Calculated properties

Ni1 P1 S3 (C2/m, No. 12), structure from r2SCAN with the rVV10 vdW correction; r2SCANh; calculated least direct gap: 2.73 eV [measured: band gap = 1.6 eV]
kesterite CZGS; rVV10; calculated least direct gap: 0.28 eV [measured: band gap = 2.25 eV (single crystal, spectroscopic ellipsometry at room temperature)]